With WC, we obtain for ordered Rb0.5K0.5O in C2/m, No. 12 (SL with (m, n) = (2, 2)) a mean atomic volume of 19.7 Å3/atom.
Calculations on La2FeRuGe2 in P2_1/m, No. 11 (SL with (m, n) = (2, 2)) with r²SCAN yield a mean atomic volume of 21.5 Å3/atom.
With r2SCAN+D3(BJ), we obtain for TiBr2I2 in Cmmm a mean atomic volume of 32.3 Å3/atom.
With r²SCAN, we obtain for MgNbCo2 in Fm-3m, No. 225 a mean atomic volume of 13.7 Å3/atom.
Calculations on TiRhNi4 in F-43m, No. 216 with HISS yield a mean atomic volume of 11.6 Å3/atom.
When NbTe2 (C2/m) is measured, the volume is 26.20 Å³/atom (diffraction). Calculations on 1T-niobium ditelluride in P-3m1, No. 164 with rev-vdW-DF2 yield a mean atomic volume of 26.5 Å3/atom.
Calculations on ZrCrV4C2 in C2/m, No. 12 (SL with (m, n) = (2, 2)) with r²SCAN yield a mean atomic volume of 11.7 Å3/atom.
Calculations on TaCoNiAl in F-43m, No. 216 (SL with (m, n) = (1, 1)) with PBEsol yield a mean atomic volume of 12.8 Å3/atom.
In the lab, GaN (P63mc) shows a volume of 11.52 Å³/atom (diffraction). Calculations on gallium(III) nitride with HSE06 yield a mean atomic volume of 11.4 Å3/atom.
As measured, GeO2 (P42/mnm) has a volume of 9.20 Å³/atom (diffraction). With PBEsol, we obtain for germania in I4_1/amd, No. 141 a mean atomic volume of 10.5 Å3/atom.
Calculations on ZrNi2Ge2 in I4/mmm, No. 139 with PBEsol yield a mean atomic volume of 14.5 Å3/atom.
With MACE-MPA-0 (machine-learned potential), we obtain for Sc6In2CN in P4/mmm, No. 123 (SL with (m, n) = (2, 2)) a mean atomic volume of 18.3 Å3/atom.